{"formula": "AlO3Sc", "sg": "#161", "case": "+1.6% equibiaxial strain in (0001)", "observed": "unstrained AlO3Sc (Pnma): volume = 9.30 Å³/atom (293 K, diffraction)", "xc": "DFT-LDA", "atomic volume [Å^3/atom]": 9.7}
{"formula": "CdCrMnO4", "sg": "#15", "xc": "AM05", "remark": "doubtful: it includes the strain energy of another functional's geometry", "formation energy from the elements [eV per atom]": -1.60}
{"formula": "4H-Ge", "sg": "P63/mmc", "case": "at 3 GPa", "observed": "Ge (4-layer polytype, P63/mmc) at ambient pressure: a = 3.99, c = 13.107 Å (powder X-ray diffraction refinement); Ge (Fd-3m) at ambient pressure: density = 5.4 g/cm³ (single crystal, 298 K)", "xc": "GGA-PBE", "a-axis lattice constant [Å]": 4.012, "c-axis length [Å]": 13.16, "ρ [g/cm^3]": 5.260, "average nearest-neighbor distance ⟨d_NN⟩ [Å]": 2.456, "shortest bond length from Ge to its first coordination sphere [Å]": 2.454, "first-shell Ge bond distance (max.) [Å]": 2.476}
{"formula": "GeO3Zr2", "sg": "#187", "xc": "GGA-PBEsol", "formation energy from the elements [eV per atom]": -2.13}